Calculated properties

Formula & Symmetry & Case & experiment & Functional & Remark & Bulk modulus B0 [GPa] \\
\hline
VNiI2F & C2/m, no. 12 & - & - & MACE-MPA-0 (machine-learned potential) & doubtful: it relaxed to a cell whose proportions differ from the given one's by over 8% & 38 \\
TiSnS4 & I-4, no. 82 & - & - & r2SCAN & - & 15 \\
LaScAl2O6 & P-3m1, no. 164 & - & - & MACE-MPA-0 (machine-learned potential) & - & 154 \\
antifluorite Li2S & - & - & bulk modulus = 41 GPa & PBEsol & doubtful & 42 \\
ScNbMnCo & P4mm, no. 99 & - & - & PET-OMat-S (machine-learned potential) & - & 143 \\
HgZn3S2Se2 & P3m1 & - & - & Stillinger-Weber (force field) & - & 75 \\
SnPb3Te4 & Pm-3m, no. 221 & - & - & PBEsol & - & 46 \\
BiAsSeTe2 & R3m, no. 160 & - & - & PBE+D3(BJ) & - & 42 \\
Sr2ZrPbO6 & P4/mmm, no. 123 & in the Ba2ZrPbO6 lattice & - & LDA & - & 130 \\
K2TaNbO6 & Fm-3m & - & - & PET-OMAD-S (machine-learned potential) & - & 185 \\
WO3 & Pm-3m & on the lattice of ReO3 & unstrained WO3 (P21/c): bulk modulus = 27 GPa & PBEsol & - & 285 \\
NiPt & P4/mmm, no. 123 & in the NiFe lattice & - & r2SCAN & doubtful & 510 \\
In4Al2Sb3As3 & Pmm2, no. 25 & - & - & PET-OMAD-S (machine-learned potential) & - & 50 \\
IrCo3Si4 & R3 & - & - & GFN1-xTB (tight binding) & - & 172 \\
WV2 & Fd-3m, no. 227 & - & - & PET-OMAD-S (machine-learned potential) & - & 230 \\
Ta3NbCo8 & P3m1 & - & - & PET-OMat-S (machine-learned potential) & - & 210 \\
In4B2P5As & Pm, no. 6 & - & - & PET-OMAD-S (machine-learned potential) & - & 81 \\
cubic perovskite CaSnO3 & Pm-3m & - & CaSnO3 (Pnma): bulk modulus = 167.2 GPa (powder, ultrasonic interferometry) & PET-OMAD-S (machine-learned potential) & - & 157 \\
HfZrS4 & P3m1 & - & - & rev-vdW-DF2 & - & 37 \\
AlSb & F-43m & - & bulk modulus = 58.2 GPa (zincblende) & PET-OMAD-S (machine-learned potential) & - & 47 \\
ordered Ge0.5Sn0.5 & Fm-3m, no. 225 & - & - & LDA & - & 71 \\
Bi & Im-3m, no. 229 & - & Bi (R-3m): bulk modulus = 30 GPa & PBE & - & 53 \\
ordered InAs0.75Sb0.25 & Pmm2, no. 25 & - & - & PET-OMat-S (machine-learned potential) & - & 45 \\
AgMo3 & Cmmm & - & - & PBE & - & 196 \\
TlVC2 & R3m, no. 160 & - & - & PET-MAD-S 1.6 (machine-learned potential) & - & 122 \\
TaMoC2 & P4/mmm & - & - & PBEsol & - & 351 \\
CdPt3 & Pm-3m & - & - & r2SCAN+rVV10 & - & 221 \\
Ga2AlAs3 & I-4m2 & - & - & r2SCAN+D3(BJ) & - & 78 \\
FePt2Ni & P-6m2 & - & - & EAM (force field) & - & 213 \\
full-Heusler VFe2Al & - & - & - & SevenNet-l3i5 (machine-learned potential) & - & 215 \\
La2Si2O7 & P2_1/m, no. 11 & - & - & PBEsol & - & 99 \\
TiWSn4 & Fdd2, no. 43 & - & - & PET-MAD-S 1.6 (machine-learned potential) & - & 90 \\